PBE run on InGaAlSb3 [Imm2], (100) surface plane, 4.4 Å thick film finished: ionization potential = 4.89 eV
HSE06@PBE run on BaMgC2O6 [R-3m], (11-20) surface plane, 10.1 Å thick film finished: ionization potential = 7.94 eV
PBEsol+U run on beta-copper(I) aluminate, (100) surface plane, 13.0 Å thick film finished: ionization potential = 5.30 eV
r²SCAN run on boron monophosphide, O_{P} in a sheet, site fraction 1/16 finished: ionization potential = 4.25 eV
r²SCAN+D3(BJ) run on zinc-blende aluminium phosphide, (110) surface plane, 11.6 Å thick film finished: ionization potential = 6.02 eV
PBEsol run on alpha-quartz silicon dioxide, (0001) surface plane, 9.1 Å thick film finished: ionization potential = 8.36 eV; vs expt.: SiO2 (amorphous): ionisation energy = 9.4 eV
PBE run on lanthanum yttriate [P3m1], (11-20) surface plane, 7.6 Å thick film finished: ionization potential = 4.19 eV
LDA run on α-SnO [P4/nmm], sheet, 1 layer finished: ionization potential = 5.77 eV; vs expt.: SnO (P4/nmm): ionisation energy = 4.65 eV (film, p-type, measured in air, photoelectron spectroscopy in air)
revPBE+D3 run on Ga2AlPAs2 [I-4m2], (100) surface, 4.0 Å film finished: ionization potential = 5.22 eV
LDA run on orthorhombic germanium(II) sulfide [Pnma], isolated sheet, number of layers: 3 finished: ionization potential = 4.87 eV; vs expt.: GeS (orthorhombic layered, Pnma): ionisation energy = 5.74 eV (XPS)
PBE run on ZrSe2 [P63/mmc], sheet, 2 layers finished: ionization potential = 5.99 eV; vs expt.: ZrSe2 (P-3m1): ionisation energy = 6.12 eV (single crystal, (001) face, photoemission)
HSE06@PBE run on Li2GaAlO4 [C2/m], (010) surface plane, 4.3 Å thick film finished: ionization potential = 6.67 eV